DFT results

We ran PET-OMat-S (machine-learned potential) on NaAgLi2Se2 (space group P-4m2) and found that its bulk modulus is 35 GPa. When Fe2CoRh (space group Fm-3m) is calculated with PET-OMat-S (machine-learned potential), the bulk modulus is 172 GPa. When cubic BaSnO3 (space group Pm-3m) is calculated with vdW-DF2, the bulk modulus is 103 GPa. Measurements on it find a bulk modulus of 145.87 GPa (ceramic, 298 K, 95% dense, derived from measured E and G). We ran SevenNet-0 (machine-learned potential) on In6P3Sb2As (space group Cm) and found that its bulk modulus is 41 GPa. When Ni6Al7In2 (space group R3) is calculated with PET-OMat-S (machine-learned potential), the bulk modulus is 123 GPa. We ran DFT (PBEsol) on cubic InP (space group F-43m) and found that its bulk modulus is 66 GPa. Measurements on InP (F-43m) find a bulk modulus of 71 GPa (cubic). We ran GFN1-xTB (tight binding) on Ga3AlAs3Sb (space group Pmm2) and found that its bulk modulus is 59 GPa. When Ti4Pt4SiGe3 (space group P-43m) is calculated with MACE-MPA-0 (machine-learned potential), the bulk modulus is 166 GPa. When Cs2NaLiSiO4 (space group P1) is calculated with MACE-MPA-0 (machine-learned potential), the bulk modulus is 37 GPa. When HfTiGe2Si2 (space group F222) is calculated with DFT (PBE), the bulk modulus is 123 GPa. When Cd2HgS2Se (space group Cm) is calculated with Stillinger-Weber (force field), the bulk modulus is 60 GPa. We ran PET-OMat-S (machine-learned potential) on Ca4SiGe7 (space group R3m) and found that its bulk modulus is 48 GPa. When YInO3 (space group R32) is calculated with MACE-MPA-0+D3(BJ) (machine-learned potential), the bulk modulus is 150 GPa. When zinc-blende GaSb is calculated with PBE+D3(BJ), the bulk modulus is 49 GPa. Experiment gives GaSb (F-43m) a bulk modulus of 56 GPa (polycrystal, 298 K). When NaLiTaNbO6 (space group R3) is calculated with MACE-MPA-0 (machine-learned potential), the bulk modulus is 98 GPa. When In3GaAlAs5 (space group R3m) is calculated with DFT (PBEsol), the bulk modulus is 60 GPa. We ran PBE+D3(BJ) on Ta2Br5Cl3 (space group Cm) and found that its bulk modulus is 16 GPa. When Hf6ZrN7 (space group C2/m) is calculated with SevenNet-l3i5 (machine-learned potential), the bulk modulus is 259 GPa. We ran PET-MAD-S 1.6 (machine-learned potential) on Cd3HgSeTe3 (space group R3m) and found that its bulk modulus is 40 GPa. When antifluorite Ca2Si is calculated with MACE-MPA-0+D3(BJ) (machine-learned potential), the bulk modulus is 49 GPa. We ran PET-OMat-S+D3(BJ) (machine-learned potential) on ordered HgTe0.25S0.75 (space group P-43m) and found that its bulk modulus is 50 GPa. When ordered TaAs0.5P0.5 (space group Imm2) is calculated with PET-OMAD-S (machine-learned potential), the bulk modulus is 191 GPa. When PtCu5 (space group Cmmm) is calculated with MACE-MPA-0 (machine-learned potential), the bulk modulus is 147 GPa. When InGaAl2Sb2As2 (space group Pm) is calculated with DFT-LDA, the bulk modulus is 60 GPa. We ran AM05 on galena (PbS) and found that its bulk modulus is 56 GPa. As measured, it has a bulk modulus of 58.6 GPa (galena, 298 K, adiabatic, from single-crystal constants). We ran PET-OMat-S (machine-learned potential) on In2Ga2AlP5 (space group Imm2) and found that its bulk modulus is 70 GPa. When chalcopyrite AgGaTe2 is calculated with WC, the bulk modulus is 52 GPa. In the lab, it shows a bulk modulus of 41.2 GPa (by x-ray diffraction under pressure, on a powder). When Fe3Co4Ni5 (space group Pmm2) is calculated with EAM (force field), the bulk modulus is 160 GPa. We ran RPBE on cubic perovskite CsHgCl3 and found that its bulk modulus is 35 GPa. We ran DFT (PBEsol) on Cs4Ag3AuO4 (space group Fmm2) and found that its bulk modulus is 25 GPa. We ran PET-MAD-S 1.6 (machine-learned potential) on TiTa2AlC2 (space group P3m1) and found that its bulk modulus is 149 GPa. We ran MACE-MPA-0 (machine-learned potential) on Mg4SnSiO8 (space group F-43m) and found that its bulk modulus is 158 GPa.